First-principles data

compound; symmetry; system; expt.; functional; remark; result
ordered TiS0.5Se1.5; Pm; +1.5% [100] uniaxial strain; -; HSE06+D3(BJ); -; "density of states within about 0.2 eV of the Fermi level 0.108 states/eV per atom; energy relative to the unstrained cell 0.816 meV/atom; uniaxial stress, positive in tension 0.792 GPa"
KB3S5; P1; +2.4% uniaxial strain along [010]; -; PBEsol; without LO-TO splitting; top optical phonon 955 cm⁻¹
TiGeO4; I-4m2; 1:1 superlattice; -; PET-MAD-S 1.6 (machine-learned potential); -; "mean lattice thermal conductivity at 300 K 19.01 W/(m K); lattice thermal conductivity across the c axis at 300 K 21.23 W/(m K); lattice thermal conductivity along the c axis at 300 K 14.57 W/(m K); mean lattice thermal conductivity at 300 K with a single isotope of each element 19.28 W/(m K)"
B5N2P2As; I-4m2; -; -; PET-OMat-S (machine-learned potential); -; "shear modulus (Hill average) 160.0 GPa; Young's modulus (Hill average) 375.3 GPa; elastic constant C11 406.0 GPa; elastic constant C12 47.80 GPa; elastic constant C13 103.0 GPa; elastic constant C33 405.6 GPa"
MnFeAgAl3 intermetallic; I4/mmm; -; -; HSE06; -; "density of states within about 0.4 eV of the Fermi level 0.246 states/eV per atom; spin polarisation near the Fermi level -29.17 %; largest spin moment on one atom 3.711 μB"
AgCNS; C2/c; at 4 GPa; AgCNS (C2/c) at ambient pressure: volume = 17.71 Å³/atom (diffraction); LDA; -; volume 14 Å³ per atom
ordered Ge0.5Si2.5C; P3m1; -; -; LDA; -; energy of formation 0.4 eV per atom
YAl2Ga2N5; R3m; -; -; r²SCAN; without LO-TO splitting; top optical phonon 795 cm⁻¹
TiPtCu2; Cmcm; -; -; LAK; -; density of states within about 0.2 eV of the Fermi level 0.748 states/eV per atom
Pb7Si3 (lead silicide); R3m; -; -; optB86b-vdW; -; energy of formation 0.5 eV per atom
ScTiFe4; F-43m; -; -; r2SCAN+rVV10; doubtful; volume 14 Å³ per atom
rhombohedral MoS2; -; ε_biax = -2.4% in the (0001) plane, all other strains zero; -; GAM; -; calculated band gap 1.0 eV
HBr phase III; Cmc21; -; volume = 23.36 Å³/atom (diffraction); PET-MAD-S 1.6+D3(BJ) (machine-learned potential); -; volume 22 Å³ per atom
CaCd2ZnS4 (calcium cadmium zinc sulfide); R3m; -; -; HSE06; -; calculated smallest direct gap 2.434 eV
LaZnIn2; P4/mmm; -; -; PBEsol; -; energy of formation -0.4 eV per atom
ScAgSSe; Cm; -2% biaxial strain in the (010) plane; -; MACE-MPA-0 (machine-learned potential); without LO-TO splitting; top optical phonon 278 cm⁻¹
WVGeSi3; Amm2; -; -; r²SCAN; -; "electron-phonon coupling constant λ 0.201; electrons' mean free path at 300 K 11.27 nm"
ScBa2TaO6 (scandium barium tantalum oxide); Amm2; -; -; PET-MAD-S 1.6+D3(BJ) (machine-learned potential); -; "lowest optical phonon at the zone centre (negative if imaginary) 77.82 cm⁻¹; mean lattice thermal conductivity at 300 K 6.119 W/(m K); mean lattice thermal conductivity at 300 K with a single isotope of each element 6.133 W/(m K)"
ordered Cd0.5Hg0.25Mg0.25Se; Pmm2; lattice parameters set to Cd2HgMgS4 values; -; r²SCAN; without LO-TO splitting; top optical phonon 358 cm⁻¹
Zr4AlB7; P-6m2; -; -; HSE06; -; volume 11 Å³ per atom
V4AuCuC2; P-6m2; -; -; SCAN; doubtful: it includes the strain energy of another functional's geometry; energy of formation -0.4 eV per atom
B1 YN; -; -; volume = 14.50 Å³/atom (diffraction); PBEsol; -; volume 14 Å³ per atom
Pb3Sn3Se2Te4; C2/m; -1.5% isotropic strain within the (010) plane; -; PBEsol; -; "energy relative to the unstrained cell 3.761 meV/atom; mean in-plane stress, positive in tension -1.379 GPa"
CdMgZnSSe2; Cc; -0.75% uniaxial strain along [010]; -; DD-r2SCANH; -; calculated band gap 3.3 eV
ordered AgIn0.5Al0.5Se0.5S1.5; P1; -; -; DD-PBE0; -; calculated smallest direct gap 2.129 eV
LaNi3Cu2 intermetallic; P6/mmm; -; -; MACE-MPA-0 (machine-learned potential); -; volume 15 Å³ per atom
Ti3Fe2Ga intermetallic; P4/mmm; -; -; MACE-MPA-0 (machine-learned potential); -; bulk modulus 150 GPa
YBiO4 (yttrium bismuth oxide); I4_1/amd; -; -; r2SCAN+D3(BJ)-ATM; -; mean electron mass 0.30 electron masses
ZnGe (zinc germanide); Cmc2_1; -; -; optB88-vdW; -; mean Fermi velocity 8.332 10⁵ m/s
MoPt2-type VPt2; Immm; -2.25% isotropic strain within the (010) plane; unstrained VPt2 (Immm): volume = 14.39 Å³/atom (diffraction); r²SCAN; -; volume 14 Å³ per atom
Y2C (yttrium carbide); P-3m1; -; -; AM05; doubtful: it includes the strain energy of another functional's geometry; energy relative to the R-3m structure 22.19 meV/atom
Sr2K2NiO2S2; I4/mmm; -; -; HISS; -; volume 20 Å³ per atom